Simulation summary

| crystal | space group | case | experiment | functional | remark | result |
|---|---|---|---|---|---|---|
| BBr₄Na | No. 11 | - | - | r²SCAN+rVV10 | without LO-TO splitting | ω_max(Γ) 614 cm-1 |
| Ag₂CdRb₄Te₄ | No. 38 | - | - | r²SCAN+rVV10 | - | theoretical density 4.87 g/cm^3; E_compound − E_competing phases 51 meV atom⁻¹; cohesion energy 2.74 eV/atom |
| NaB2F7 | C2/c | - | - | r²SCAN+rVV10 | - | E_form -3.12 eV/atom |
| antiperovskite CSnY₃ | - | - | - | DFT (PBEsol) | - | electrical resistivity at 300 K 28.5 μΩ·cm |
| cubic AgCl₆Cs₂Sb | - | - | - | r2SCAN meta-GGA | - | electron effective mass m* 0.37 m₀ |
| I₂Sn | No. 63 | - | I2Sn (C2/m): density 5.28 g/cm³ (298 K) | optB86b-vdW | - | theoretical density 5.01 g/cm^3 |
| H₄I₃In₂N | No. 38 | - | - | DD-r²SCANH with spin-orbit coupling | - | calculated band gap 2.38 eV |
| La₄SiTe₃ | No. 139 | - | - | r²SCAN+rVV10 | - | theoretical density 6.07 g/cm^3; E_compound − E_competing phases 27 meV atom⁻¹; cohesion energy 5.28 eV/atom; density of states at the Fermi level 0.44 per eV per atom |
| Ba₃Ir₄Pb₄ | No. 217 | - | - | DFT (PBEsol) | - | line resistivity at 8 nm linewidth and 300 K (square cross-section) 140.7 μΩ·cm |
| cubic AsB | - | - | band gap 1.82 eV (zincblende) | GW (G0W0@r²SCAN) | - | calculated band gap 2.07 eV |
| LiZr2PTe2 | R-3m | - | - | r2SCAN meta-GGA | - | net magnetization 0.00 μB per atom |
| BaPb2P2 | R-3m | - | - | r²SCAN with spin-orbit coupling | - | E_inv (r2SCAN, negative for inverted bands) 0.07 eV |
| delafossite CuLaO₂ | No. 166 | - | - | HSE06 hybrid DFT | - | high-frequency dielectric constant ε_∞ 4.00; lowest zone-center optical phonon frequency 116 cm-1; highest Γ-point phonon frequency including LO–TO splitting 697 cm-1 |
| BLiO₂ | No. 92 | - | BLiO2 (P21/c): optical gap 7.56 eV (vacuum-UV transmission cutoff) | r2SCAN meta-GGA | - | calculated band gap 8.44 eV |
| Cs2Al2As2O7 | P-3m1 | - | - | r2SCAN meta-GGA | - | electron effective mass m* 1.14 m₀ |
| HfNiRh₅V | No. 123 | - | - | DFT (PBEsol) | - | E_form -0.56 eV/atom |
| Lu₄Pt₃ | No. 123 | - | - | r2SCAN meta-GGA | - | E_form -1.15 eV/atom |
| CsTlSO4 | P-3m1 | - | - | r²SCAN, of the electrons alone, at long wavelengths | - | birefringence 0.001; refractive index 1.741 |
| ClRhTe | No. 12 | - | band gap 0.7 eV (295 K, transmission EELS excitation onset) | HSE06 hybrid DFT | - | calculated direct gap E_g^dir 1.72 eV |
| N₂Se₃Tb₄ | No. 12 | - | - | r²SCAN+rVV10 | 4f levels left out | calculated band gap 1.62 eV |
| GaSe₆Sn₂Tl | No. 1 | - | - | r²SCAN+rVV10 | - | V/N 29.2 Å³ per atom |
| H₂NiRh | No. 166 | - | - | r2SCAN meta-GGA | - | E_form 0.04 eV/atom |
| Ag₃S₄V | No. 215 | - | - | r2SCAN meta-GGA | - | theoretical density 3.90 g/cm^3; E_compound − E_competing phases 2 meV atom⁻¹; cohesion energy 3.60 eV/atom |
| Mg2Al | P-62m | wavelength: 532, thickness: 10 | - | DFT (PBE) | - | C* 1; solar absorptance α_s (flat surface) 14 %; daylight transmittance at a film thickness of 10 nm 16 %; hyperbolic window width ΔE 0.00 eV; reflectivity difference ΔR between polarisations at λ = 532 nm 2 points |